First-principles data

| Compound | Symmetry | Case | experiment | Method | Remark | Result |
|---|---|---|---|---|---|---|
| ordered SrNiRuSi$_{0.5}$Ge$_{1.5}$ | C2 | - | - | rSCAN | - | N(E) within ~0.4 eV of E$_F$ 0.397 states/eV per atom |
| Zr$_3$SeS | Cmcm | - | - | r2SCAN+rVV10 | - | formation energy per atom -1.35 eV/atom |
| AuAg$_3$Se$_2$ | R$\bar{3}$m | - | AuAg3Se2 (I4132): formation enthalpy = -77.17 kJ/mol (powder, 298.15 K, EMF of solid-state galvanic cells) | LAK | - | formation energy per atom -0.19 eV/atom |
| In$_5$NP$_3$As | Imm2 | - | - | r²SCAN | - | cell length a 4.094 Å; cell parameter along the b axis 4.095 Å; c 28.45 Å; ρ 5.264 g/cm3; average nearest-neighbour interatomic distance 2.467 Å; minimum first-shell distance around N 2.281 Å |
| VNO | P2$_1$/c | - | - | r²SCAN | doubtful: two programs disagree under PBEsol | formation energy per atom -1.47 eV/atom |
| AgRu$_2$Mo | P4/mmm | - | - | PBEsol | - | ⟨ρλ⟩ (orientational average) 5.429 10⁻¹⁶ Ω m²; in-plane ρ$_0$ × λ (⊥ c) 4.448 10⁻¹⁶ Ω m²; ρ$_0$ × λ (∥ c) 9.715 10⁻¹⁶ Ω m²; Poisson's ratio (Hill) 0.335; longitudinal wave speed c$_L$ in a polycrystal 5.415 km s⁻¹; isotropic aggregate V$_S$ 2.697 km s⁻¹ |
| InAlCdO$_4$ | Imma | - | - | MACE-MPA-0 (machine-learned potential) | - | G$_{Hill}$ 56.22 GPa; Young's modulus E in the Hill approximation 148.9 GPa; highest phonon frequency at q = 0 for the cell used in the calculation 628.0 cm⁻¹; formation energy referenced to the Fd$\bar{3}$m phases of CdAl$_2$O$_4$ and CdIn$_2$O$_4$ 32.95 meV atom⁻¹; Poisson's ratio (Hill) 0.325; longitudinal wave speed c$_L$ in a polycrystal 5.996 km s⁻¹ |
| SrBaCsFrF$_6$ | F$\bar{4}$3m | - | - | MS1 | doubtful | harmonic mean of the directional hole effective masses 1.617 m_0 |
| Ru$_2$LaSi$_2$N | I4/mmm | - | - | PBEsol | without LO-TO splitting | maximum zone-center phonon frequency (no LO-TO splitting) 982 cm⁻¹ |
| YCuTe$_2$ | R3m | - | - | r2SCAN+D3(BJ) | doubtful | m$_e$* 1.11 m_0 |
| ordered Na$_2$Se$_{0.75}$S$_{0.25}$ | Pm$\bar{3}$m | - | - | PBEsol | - | formation energy per atom -1.04 eV/atom |
| LiInS2 | P-3m1 | - | - | r²SCAN | doubtful | harmonic mean of the directional hole effective masses 0.624 m_0 |
| ordered In$_{0.8}$Al$_{0.2}$P$_{0.8}$As$_{0.2}$ | I$\bar{4}$m2 | - | - | PET-OMAD-S (machine-learned potential) | - | formation energy per atom -0.26 eV/atom |
| BeBa$_3$N$_2$Se | P4/mmm | - | - | LDA | - | lowest optical phonon frequency at Γ (imaginary shown as negative) -135.6 cm⁻¹ |
| Ni2GeO4 | Fd-3m | at 12 GPa | - | HSE06 | - | net spin moment 0.57 Bohr magnetons per atom |
| SrSnO$_3$ (strontium tin oxide) | Cmcm | under uniaxial strain of +1.6% in the [100] direction, other dimensions fixed | - | CHGNet 0.3.0+D3(BJ) (machine-learned potential) | - | E(ε) − E(0) 2.297 meV atom⁻¹; axial stress under uniaxial loading (tensile positive) 3.485 GPa |
| GaRuAl | Pmmm | - | - | SOGGA | - | formation energy per atom -0.37 eV/atom |
| B7N2P4As | R3m | - | - | AM05 | doubtful | m$_e$* 0.34 m_0 |
| AlZn$_2$AgTe$_4$ | I$\bar{4}$2m | at 1.5 GPa | - | HSE06 | - | theoretical smallest valence-to-conduction band gap at the same k-point 2.108 eV |
| B$_7$N$_6$As | R3m | - | - | rSCAN | - | N(E) within ~0.4 eV of E$_F$ 0.056 states/eV per atom |
| RbTaSI2Cl2 | C2 | - | - | r²SCAN | - | bulk modulus 7 GPa |
| Ga$_2$AlMo$_3$Sb$_3$ | Fmm2 | under biaxial strain of -2.4% in the (100) plane | - | HSE06 | - | theoretical band gap 0.00 eV |
| La2PtAl3 | R-3m | at 0.5 GPa | - | HSE06 | - | lowest optical phonon frequency at Γ (imaginary shown as negative) 82.11 cm⁻¹ |
| In$_3$Zn$_3$Co$_3$Zr$_2$Hf | Imm2 | under biaxial strain of +1.5% in the (001) plane | - | HSEsol | doubtful: the gap is so narrow that the bands may be crossed or inverted | theoretical smallest valence-to-conduction band gap at the same k-point 0.384 eV |